Computed values

r2SCAN run on Na3LuBr6 in R3, No. 146, on the lattice of Na3LuCl6 (remark: without LO-TO splitting) finished: highest Γ-point phonon frequency = 235 cm⁻¹
MACE-MPA-0 (machine-learned potential) run on Ga4Al2PSb5 in P3m1 (remark: without LO-TO splitting) finished: highest Γ-point phonon frequency = 329 cm⁻¹
PBEsol run on InGaSTe2 in Cc (remark: without LO-TO splitting) finished: highest Γ-point phonon frequency = 358 cm⁻¹
PET-OMat-S+D3(BJ) (machine-learned potential) run on ZrTeSe4 in C2/m (remark: without LO-TO splitting) finished: highest Γ-point phonon frequency = 237 cm⁻¹
HSE03 run on Sr3InO in Pm-3m, +2% biaxial strain in the (001) plane (remark: without LO-TO splitting) finished: highest Γ-point phonon frequency = 262 cm⁻¹
PBEsol run on Ba3Lu2O6 in I4/mmm, No. 139 (remark: without LO-TO splitting) finished: highest Γ-point phonon frequency = 578 cm⁻¹
SevenNet-0 (machine-learned potential) run on BaRh2GaAs in I4mm, No. 107 (remark: without LO-TO splitting) finished: highest Γ-point phonon frequency = 224 cm⁻¹
r2SCAN run on HgMn3S2Te2 in R3m, No. 160, on the lattice of HgZn3S2Te2 (remark: without LO-TO splitting) finished: highest Γ-point phonon frequency = 331 cm⁻¹
SevenNet-0 (machine-learned potential) run on La2RuLi3 in R-3m (remark: without LO-TO splitting) finished: highest Γ-point phonon frequency = 465 cm⁻¹
r2SCAN run on CsInH4 in F-43m (remark: without LO-TO splitting) finished: highest Γ-point phonon frequency = 1687 cm⁻¹
HSE06 run on Ta2NbGa2 in P4/mbm, on the lattice of Ta2NbSi2 (remark: without LO-TO splitting) finished: highest Γ-point phonon frequency = 337 cm⁻¹
HSE06 run on HgAl2 in Fm-3m (remark: without LO-TO splitting) finished: highest Γ-point phonon frequency = 226 cm⁻¹
PBEsol run on NaSrSb in F-43m, No. 216, on the lattice of NaSrAs (remark: without LO-TO splitting) finished: highest Γ-point phonon frequency = 183 cm⁻¹
LDA run on Co2PbGe2 in P-3m1 (remark: without LO-TO splitting) finished: highest Γ-point phonon frequency = 323 cm⁻¹
PBEsol run on wurtzite InSb in P63mc, No. 186, -1.5% biaxial strain in the (0001) plane (remark: without LO-TO splitting) finished: highest Γ-point phonon frequency = 181 cm⁻¹ [lab value: unstrained InSb (zincblende, F-43m): highest zone-centre phonon = 179.6 cm⁻¹ (300 K, polarized micro-Raman)]
PBEsol run on Pt7Cu in Fm-3m (remark: without LO-TO splitting) finished: highest Γ-point phonon frequency = 212 cm⁻¹